## InAlGa2O6 (indium aluminum gallium oxide) (Cm)
PBEsol results
volume: 11.1 Å³ per atom

## YSc3O8 (yttrium scandium oxide) (Cm), biaxially strained by +1.6% in the (010) plane
r2SCAN results
longest distance from Sc to its first shell of neighbours: 2.319 Å
strain normal to the (010) plane: -1.629 %

## Al3As3InP (Pmm2), under 8 GPa pressure
evGW@r2SCAN results
calculated smallest direct gap: 2.115 eV

## Al2As2GaInSb2 (Pm), biaxially strained by -1.5% in the (010) plane
HISS+SOC results
volume: 26.3 Å³ per atom

## HfFeS2 (hafnium iron sulfide) (P-31m)
optPBE-vdW results
remark: not the ground state
volume: 16.4 Å³ per atom

## As3GaIn3Sb (Amm2)
r2SCAN+D4 results
remark: doubtful: the gap is so narrow that the bands may be crossed or inverted
calculated smallest direct gap: 0.057 eV

## AgBr4Fr2I2Lu (I4/mmm)
PBEsol results
remark: doubtful: the cell and its end members may not have kept one structure
energy of mixing from Fr2LuAgBr6 and Fr2LuAgI6 in the Fm-3m structure: 5.485 meV/atom

## intermetallic Ti3Ga (Pmmn)
r2SCAN results
electron-phonon coupling constant λ: 0.463
electrons' mean free path at 300 K: 2.717 nm

## intermetallic MoCu6Al (P4/mmm), in the unit cell of MoNi6Al
HISS results
density of states within about 0.2 eV of the Fermi level: 0.376 states/eV per atom

## Co4Ga3Ge (cobalt gallium germanide) (P4/mmm), ε_[110] = +0.5%, uniaxial
HSE06 results
density of states within about 0.2 eV of the Fermi level: 0.319 states/eV per atom
spin polarisation near the Fermi level: -17.11 %
largest spin moment on one atom: 1.080 μB

## intermetallic LiLaCoAl2 (P4/mmm)
r2SCAN results
formation energy: -0.26 eV per atom

## MgIn2HfO6 (magnesium indium hafnium oxide) (R3), ε_[11-20] = -1.5%, uniaxial
HSEsol results
calculated band gap: 4.15 eV

## K3ZnF6 (P-1), +3% biaxial strain in the (001) plane
HSE06 results
energy relative to the unstrained cell: 1.625 meV/atom
mean in-plane stress, positive in tension: 0.365 GPa

## GaAl2Sb3 (gallium aluminum antimonide) (P3m1)
evGW0@r2SCAN results
calculated band gap: 1.37 eV

## NaLi2Sb (Fm-3m)
HSE12 results
volume: 19.5 Å³ per atom

## RuSi (ruthenium silicide) (Pnma)
MACE-MPA-0 (machine-learned potential) results
volume: 13.8 Å³ per atom

## Se2Te (R-3m), uniaxially strained by +1.5% along [1-100], zero transverse strain
r2SCAN+D3(BJ) results
energy relative to the unstrained cell: 1.470 meV/atom
uniaxial stress, positive in tension: 1.186 GPa

## As5Ca5P3 (Cm)
r2SCAN results
density: 3.527 g/cm³
mean distance to the nearest neighbour: 2.527 Å
lattice constant a: 7.080 Å
lattice constant b: 12.23 Å
lattice constant c: 7.650 Å
β of the conventional cell: 108.3 °

## HfZr2Ag (P4/mmm)
HSE06 results
calculated band gap: 0.00 eV

## FeTaF6 (Fm-3m), +1% uniaxial strain along [001]
r2SCAN results
density: 4.460 g/cm³
mean distance to the nearest neighbour: 1.969 Å
shortest distance from Ta to its first shell of neighbours: 1.948 Å
longest distance from Ta to its first shell of neighbours: 1.966 Å
mean transverse strain: -0.051 %

## MgHgIn2F10 (magnesium mercury indium fluoride) (P-1)
SevenNet-0 (machine-learned potential) results
lowest optical phonon at the zone centre (negative if imaginary): 42.61 cm⁻¹

## SrAgGe3 (strontium silver germanide) (Fmm2)
WC results
volume: 21.5 Å³ per atom

## AsCoS (Pmn2_1)
LDA results
volume: 14.0 Å³ per atom
lab value: AsCoS (Pca21): volume = 14.51 Å³/atom (diffraction)

## S3Sc4SeTe3 (C2)
PET-OMAD-S+D3(BJ) (machine-learned potential) results
remark: without LO-TO splitting
highest zone-center phonon frequency: 356 cm⁻¹

## ordered Cd0.75Hg0.25Te (R3m)
r2SCAN results
lattice constant a: 4.641 Å
lattice constant c: 45.42 Å
density: 6.162 g/cm³
mean distance to the nearest neighbour: 2.840 Å

## intermetallic Co3Ag2Ni (C2/m)
PET-OMat-S (machine-learned potential) results
volume: 13.2 Å³ per atom

## GeO4V (I-4)
HISS results
calculated band gap: 4.03 eV

## ordered Hf0.75Zr0.25N (Pmmm)
MACE-MPA-0 (machine-learned potential) results
volume: 11.8 Å³ per atom

## LiTlS2 (lithium thallium sulfide) (P-4m2)
PBEsol results
calculated smallest direct gap: 0.850 eV

## Rb2CdBr4 (rubidium cadmium bromide) (I4/mmm)
r2SCAN results
remark: doubtful
hole mass (harmonic mean over directions): 1.099 m_e

## Pt2AlGe (platinum aluminum germanide) (Pmc2_1)
HSE06 results
remark: doubtful: the cell and its end members may not have kept one structure
energy of mixing from PtGe and PtAl in the Pnma structure: -36.54 meV/atom

## intermetallic NbAu2Ga (Cmmm)
HSE06 results
volume: 17.0 Å³ per atom